Computed values

At the PBE level, rhombohedral CrFeO3 (R3c, rhombohedral) shows a calculated bandgap of 0.55 eV. When CrFeO3 (alloy, R-3c) is measured, the band gap is 1.67 eV (diffuse reflectance at room temperature).